Computed values

Task: estimate the DFT (LDA) result for Sn3Pt2 (R-3c, No. 167).
Answer: calculated band gap 0.0 eV

Q: What does SCAN give for Ti5V2 (R-3m)?
A: The calculated band gap is 0.0 eV.

Q: What does PBEsol+D3(BJ) give for Sr4Li4As3P (Pm, No. 6) (P = 1 GPa)?
A: The calculated band gap is 1.0 eV.

Task: estimate the DFT-PBEsol result for Cd2Fe3Ti (P4/mmm, No. 123) (lattice fixed to that of TiFe3Al2).
Answer: calculated band gap 0.0 eV

Q: What does hybrid DFT (HSE06) give for TaSr2NO3 (Immm, No. 71) (under biaxial strain of +1.5% in the (001) plane)?
A: The calculated band gap is 1.8 eV.

Q: What does rVV10 give for ZrTeFI (R3m, No. 160) (lattice fixed to that of ZrTeHI)?
A: The calculated band gap is 0.1 eV.

Q: What does hybrid DFT (HSE06) give for CaMnZnF6 (P312)?
A: The calculated band gap is 4.8 eV.

Task: estimate the HSEsol result for AlB2-type CrB2 (under biaxial strain of -1% in the (0001) plane).
Answer: calculated band gap 0.0 eV
In experiments on unstrained CrB2 (P6/mmm), the band gap is 0 eV (a metal, no gap).

Q: What does hybrid DFT (HSE06) give for Hg3ZnBeTe5 (Pm, No. 6) (under biaxial strain of -2% in the (001) plane)?
A: The calculated band gap is 0.8 eV.

Q: What does evGW@r2SCAN give for S (P3221, No. 154) (under biaxial strain of +3% in the (11-20) plane)?
A: The calculated band gap is 4.3 eV.
Experimentally, unstrained S (Fddd) has a band gap of 2.5 eV.

Task: estimate the hybrid DFT (HSE06) result for AuSbTe (C2/m, No. 12).
Answer: calculated band gap 0.0 eV

Task: estimate the r2SCAN+D3(BJ) result for ZrPt3TeSe7 (P3m1, No. 156).
Answer: calculated band gap 0.0 eV

Task: estimate the r2SCAN+SOC result for AlFe (Pm-3m, No. 221) (uniaxial strain ε = +1% along [110]).
Answer: calculated band gap 0.0 eV
Experiment gives unstrained AlFe (Pm-3m) a band gap of 0 eV (metallic, no gap).

Q: What does hybrid DFT (HSE06) give for rock-salt YN (Fm-3m) (+3.38% shear strain between [001] and [110])?
A: The calculated band gap is 1.0 eV.
Experimentally, unstrained YN (Fm-3m) has a band gap of 1.5 eV.

Q: What does DFT (LDA) give for Rb2SnSb2 (Ibam)?
A: The calculated band gap is 0.5 eV.

Q: What does PBEsol+SOC give for UFe2P2 (P4/nmm) (+0.5% biaxial strain in the (001) plane)?
A: The calculated band gap is 0.0 eV.

Q: What does DD-PBE0 give for β-acetonitrile (C2H3N) (Cmc21, No. 36) (P = 6 GPa)?
A: The calculated band gap is 8.9 eV.

Task: estimate the hybrid DFT (HSE06) result for r-BS (R-3m).
Answer: calculated band gap 3.0 eV
In experiments on it, the band gap is 3.1 eV (rhombohedral layered r-BS, powder, 300 K, UV-visible absorption spectroscopy).

Q: What does r2SCAN+rVV10 give for Mo3Nb2Se10 (Cm, No. 8)?
A: The calculated band gap is 0.0 eV.

Q: What does DFT (r2SCAN) give for FeSc3O6 (Cmc21, No. 36) (remark: not the ground state)?
A: The calculated band gap is 2.2 eV.

Task: estimate the hybrid DFT (HSE06) result for Nb3ScC2P2 (P3m1, No. 156) (uniaxial strain ε = +0.5% along [1-100]).
Answer: calculated band gap 0.0 eV

Q: What does r2SCAN+D3(BJ) give for Ti4Ag (R-3m, No. 166)?
A: The calculated band gap is 0.0 eV.

Q: What does DFT (r2SCAN) give for GaFeO4 (I41md, No. 109) (remark: doubtful: the gap is so narrow that the bands may be crossed or inverted)?
A: The calculated band gap is 0.1 eV.

Task: estimate the DFT-PBEsol result for Au3Al (I4/mmm).
Answer: calculated band gap 0.0 eV

Task: estimate the LDA (VWN) result for MnFe (Pm-3m, No. 221).
Answer: calculated band gap 0.0 eV

Q: What does HSE06+D3(BJ) give for GaAlNBi (Pmn21, No. 31) (ε_biax = +3.6% in the (010) plane, all other strains zero)?
A: The calculated band gap is 0.0 eV.

Q: What does hybrid DFT (HSE06) give for Ag14RhCo (Cmmm, No. 65)?
A: The calculated band gap is 0.0 eV.

Q: What does LAK give for Ni2RhCr (F222, No. 22)?
A: The calculated band gap is 0.0 eV.

Task: estimate the LDA (VWN) result for Ru2ScSb2 (I4/mmm, No. 139).
Answer: calculated band gap 0.0 eV

Task: estimate the DFT (r2SCAN) result for SnO (I4/m).
Answer: calculated band gap 1.2 eV
Experimentally, SnO (P4/nmm) has a band gap of 0.7 eV.

Q: What does r2SCAN+D3(BJ)-ATM give for Y5SiSe4 (I4/m, No. 87)?
A: The calculated band gap is 0.0 eV.

Task: estimate the HISS result for CrNbMo2W2C6 (Cm, No. 8) (under biaxial strain of -2.4% in the (001) plane).
Answer: calculated band gap 0.0 eV